C2SiW (P3m1) / PET-OMat-S (machine-learned potential) / shear modulus (Hill average): 82.29 GPa / Young's modulus (Hill average): 219.1 GPa / elastic constant C11: 339.4 GPa / elastic constant C12: 184.1 GPa / elastic constant C13: 110.1 GPa / elastic constant C33: 460.9 GPa
AlIn3GaP3As2 (Pm) / MACE-MPA-0 (machine-learned potential) / shear modulus (Hill average): 28.51 GPa / Young's modulus (Hill average): 74.79 GPa / highest zone-centre vibration of the computed cell: 400.9 cm⁻¹ / energy of mixing from In4GaP3As2 and Al4GaP3As2 in the R3m structure: 11.04 meV/atom / Poisson's ratio (Hill average): 0.312 / Vickers hardness (empirical estimate): 4.304 GPa
GaAl5Sb3As3 (Pm) / SevenNet-l3i5 (machine-learned potential) / shear modulus (Hill average): 23.10 GPa / Young's modulus (Hill average): 61.08 GPa / highest zone-centre vibration of the computed cell: 328.7 cm⁻¹ / energy of mixing from GaAl5Sb6 and GaAl5As6 in the Pm structure: 35.30 meV/atom / Poisson's ratio (Hill average): 0.322 / Vickers hardness (empirical estimate): 3.488 GPa
Fe2PtNi (Pmmm) / EAM (force field) / shear modulus (Hill average): 42.70 GPa / Young's modulus (Hill average): 118.0 GPa
Ge2O6Sn (C2) / rigid-ion Morse (force field) / shear modulus (Hill average): 13.45 GPa / Young's modulus (Hill average): 27.12 GPa / Poisson's ratio (Hill average): 0.008 / longitudinal speed of sound in a polycrystal: 2.724 km/s / transverse speed of sound in a polycrystal: 1.918 km/s / elastic Debye temperature: 235.7 K
AlGa4Sb5 (Imm2) / DFT (LDA) / shear modulus (Hill average): 34.11 GPa / Young's modulus (Hill average): 85.10 GPa / Poisson's ratio (Hill average): 0.247 / Vickers hardness (empirical estimate): 5.151 GPa / longitudinal speed of sound in a polycrystal: 4.321 km/s
FeCoNi2 (Pmmm) / MACE-MPA-0 (machine-learned potential) / shear modulus (Hill average): 101.3 GPa / Young's modulus (Hill average): 260.4 GPa / Poisson's ratio (Hill average): 0.286 / longitudinal speed of sound in a polycrystal: 6.265 km/s / transverse speed of sound in a polycrystal: 3.432 km/s / elastic Debye temperature: 509.0 K
CdO2Zn (P-4m2) / MACE-MPA-0 (machine-learned potential) / shear modulus (Hill average): 26.69 GPa / Young's modulus (Hill average): 74.02 GPa / energy of mixing from CdO and ZnO in the F-43m structure: 17.43 meV/atom / Poisson's ratio (Hill average): 0.387 / longitudinal speed of sound in a polycrystal: 4.907 km/s / transverse speed of sound in a polycrystal: 2.109 km/s
Al2As3GaInP (Amm2) / DFT-PBEsol / shear modulus (Hill average): 37.18 GPa / Young's modulus (Hill average): 94.61 GPa / energy of mixing from Ga2Al2PAs3 and In2Al2PAs3 in the Amm2 structure: 21.82 meV/atom
ScAlO3 (R3c) / MACE-MPA-0+D3(BJ) (machine-learned potential) / shear modulus (Hill average): 105.2 GPa / Young's modulus (Hill average): 264.9 GPa / elastic constant C11: 378.5 GPa / elastic constant C12: 166.2 GPa / elastic constant C13: 95.05 GPa / elastic constant C33: 243.7 GPa; vs expt.: ScAlO3 (perovskite, Pnma): shear modulus = 140 GPa (isotropic aggregate)
Ti2TaRuO8 (Immm) / MACE-MPA-0 (machine-learned potential) / shear modulus (Hill average): 85.83 GPa / Young's modulus (Hill average): 226.3 GPa / highest zone-centre vibration of the computed cell: 736.3 cm⁻¹ / Poisson's ratio (Hill average): 0.318 / longitudinal speed of sound in a polycrystal: 7.166 km/s / transverse speed of sound in a polycrystal: 3.699 km/s
CHfMoN (P3m1) / MACE-MPA-0 (machine-learned potential) / shear modulus (Hill average): 94.60 GPa / Young's modulus (Hill average): 253.0 GPa / elastic constant C11: 432.0 GPa / elastic constant C12: 162.8 GPa / elastic constant C13: 142.2 GPa / elastic constant C33: 585.9 GPa
CdInGaO4 (Imma) / DFT-r2SCAN / shear modulus (Hill average): 53.94 GPa / Young's modulus (Hill average): 145.4 GPa / energy of mixing from CdIn2O4 and CdGa2O4 in the Fd-3m structure: 17.93 meV/atom
Cd2Zn3S4Te (R3m) / Stillinger-Weber (force field) / shear modulus (Hill average): 34.69 GPa / Young's modulus (Hill average): 91.99 GPa / elastic constant C11: 152.8 GPa / elastic constant C12: 71.87 GPa / elastic constant C13: 57.34 GPa / elastic constant C33: 122.6 GPa
Cd2MgTe4Zn (Cm) / PET-OMat-S (machine-learned potential) / shear modulus (Hill average): 14.22 GPa / Young's modulus (Hill average): 37.69 GPa / Poisson's ratio (Hill average): 0.326 / longitudinal speed of sound in a polycrystal: 3.310 km/s / transverse speed of sound in a polycrystal: 1.683 km/s / elastic Debye temperature: 173.2 K
NbP2Ta (Cm) / PET-OMat-S (machine-learned potential) / shear modulus (Hill average): 111.7 GPa / Young's modulus (Hill average): 281.7 GPa / Poisson's ratio (Hill average): 0.261 / longitudinal speed of sound in a polycrystal: 6.308 km/s / transverse speed of sound in a polycrystal: 3.585 km/s / elastic Debye temperature: 470.4 K
MgO4SnZn (Imma) / MACE-MPA-0 (machine-learned potential) / shear modulus (Hill average): 58.75 GPa / Young's modulus (Hill average): 156.0 GPa / highest zone-centre vibration of the computed cell: 649.9 cm⁻¹ / Poisson's ratio (Hill average): 0.328 / longitudinal speed of sound in a polycrystal: 6.469 km/s / transverse speed of sound in a polycrystal: 3.275 km/s
Cd3F2BrCl3 (Fmm2) / SevenNet-0 (machine-learned potential) / shear modulus (Hill average): 8.12 GPa / Young's modulus (Hill average): 22.18 GPa / highest zone-centre vibration of the computed cell: 430.1 cm⁻¹
cubic AlSb / PBE+D3(BJ) / shear modulus (Hill average): 30.25 GPa / Young's modulus (Hill average): 76.90 GPa / elastic constant C11: 83.46 GPa / elastic constant C12: 42.23 GPa / elastic constant C44: 39.12 GPa / Poisson's ratio (Hill average): 0.271; vs expt.: shear modulus = 31.9 GPa, Young's modulus = 79.4 GPa (zincblende, isotropic polycrystal average), C11 = 89.4 GPa (cubic ZnS structure), C12 = 44.27 GPa (single crystal, 300 K), C44 = 41.55 GPa (sphalerite, 300 K, ultrasonic wave propagation), Poisson's ratio = 0.33 (zincblende)
Al4BaGeSi3Zr (Pm) / MACE-MPA-0 (machine-learned potential) / shear modulus (Hill average): 33.38 GPa / Young's modulus (Hill average): 86.42 GPa / highest zone-centre vibration of the computed cell: 381.7 cm⁻¹ / energy of mixing from BaZrAl4Ge4 and BaZrAl4Si4 in the P2/m structure: 3.185 meV/atom / Poisson's ratio (Hill average): 0.294 / longitudinal speed of sound in a polycrystal: 5.441 km/s
AlGa3O6 (R3) / DFT-PBEsol / shear modulus (Hill average): 107.0 GPa / Young's modulus (Hill average): 277.1 GPa / elastic constant C11: 402.7 GPa / elastic constant C12: 172.8 GPa / elastic constant C13: 127.9 GPa / elastic constant C33: 369.6 GPa
Ca2GeO10SiSn2 (C2) / rigid-ion Morse (force field) / shear modulus (Hill average): 45.56 GPa / Young's modulus (Hill average): 120.7 GPa / highest zone-centre vibration of the computed cell: 933.8 cm⁻¹ / energy of mixing from CaSnSiO5 and CaSnGeO5 in the C2/c structure: 3.582 meV/atom / Poisson's ratio (Hill average): 0.325 / longitudinal speed of sound in a polycrystal: 6.131 km/s
CdHgS5Zn3 (R3m) / PET-OMAD-S (machine-learned potential) / shear modulus (Hill average): 24.49 GPa / Young's modulus (Hill average): 65.51 GPa / elastic constant C11: 97.90 GPa / elastic constant C12: 51.81 GPa / elastic constant C13: 45.23 GPa / elastic constant C33: 127.4 GPa
AgBiLiNbO6 (R3) / MACE-MPA-0 (machine-learned potential) / shear modulus (Hill average): 46.59 GPa / Young's modulus (Hill average): 120.3 GPa / elastic constant C11: 166.7 GPa / elastic constant C12: 74.04 GPa / elastic constant C13: 62.31 GPa / elastic constant C33: 139.7 GPa